First-principles data

Task: estimate the PBEsol result for HfLiNi in I4mm.
Answer: resistivity times mean free path, ρλ (mean over directions) 15.58 10⁻¹⁶ Ω m², resistivity times mean free path, ρλ (in the basal plane) 14.57 10⁻¹⁶ Ω m², resistivity times mean free path, ρλ (along c) 18.09 10⁻¹⁶ Ω m², Poisson's ratio (Hill average) 0.302, longitudinal speed of sound in a polycrystal 3.816 km/s and transverse speed of sound in a polycrystal 2.033 km/s

When Ga0.5Al0.5N (alloy, P63mc) is measured, the electron mobility is 33.6 cm²/(V s) (film, doped, 1.4e+18 carriers per cm³, 295 K, Hall mobility, van der Pauw Hall effect) and the electron mobility is 74 cm²/(V s) (film, 4.4e+18 carriers per cm³, n-type, Si-In co-doped). When Ga0.5Al0.5N (alloy, wurtzite, P63mc) is measured, the hole mobility is 2.7 cm²/(V s) (film, 2.2e+17 carriers per cm³, p-type, Mg-doped, on AlN/sapphire template).
Task: estimate the PBEsol on HSE06 bands+SOC result for ordered Ga0.5Al0.5N in P4/nmm.
Answer: electron mobility at 300 K (mean over directions) 529.1 cm²/(V s), electron mobility at 300 K (in the basal plane) 562.9 cm²/(V s), electron mobility at 300 K (along c) 461.4 cm²/(V s), hole mobility at 300 K (mean over directions) 130.1 cm²/(V s), hole mobility at 300 K (in the basal plane) 119.9 cm²/(V s) and hole mobility at 300 K (along c) 150.4 cm²/(V s)

Q: What does HSE06+D3(BJ) give for HfSn2S5Se in Cm (-4.5% uniaxial strain along [001])?
A: The calculated smallest direct gap is 1.723 eV.

Q: What does vdW-DF-cx give for RbSi in P3m1?
A: The density of states within about 0.2 eV of the Fermi level is 0.343 states/eV per atom and the mean Fermi velocity is 3.744 10⁵ m/s.

Q: What does PBEsol give for Hf2TaMoC4 in I4/mmm (remark: without LO-TO splitting)?
A: The highest zone-center phonon is 691 cm⁻¹.

Q: What does rigid-ion Morse (force field) give for Ba4Sr2ZrO8 in I4/mmm?
A: The volume is 20.1 Å³ per atom.

Q: What does r²SCAN+SOC give for InGa4N5 in I-4m2?
A: The volume is 12.1 Å³ per atom.

Task: estimate the PBEsol result for ordered Hg0.2Zn0.8Te in I-4.
Answer: volume 29.1 Å³ per atom

Q: What does PBEsol give for Sc4C2SSe in P-6m2?
A: The lowest optical phonon at the zone centre (negative if imaginary) is 110.8 cm⁻¹.

Q: What does HISS give for SrCuRuGe2 in I-4m2?
A: The density of states within about 0.2 eV of the Fermi level is 0.467 states/eV per atom.

Task: estimate the r²SCAN+SOC result for MnPd2Pt in P4/mmm.
Answer: density of states within about 0.2 eV of the Fermi level 0.825 states/eV per atom, largest spin moment on one atom 4.097 μB and largest orbital moment on one atom, in size 0.016 μB

Task: estimate the r²SCAN result for Mg2Zn3Se4Te in R3m.
Answer: lattice constant a 4.140 Å, lattice constant c 51.32 Å, density 4.501 g/cm³ and mean distance to the nearest neighbour 2.504 Å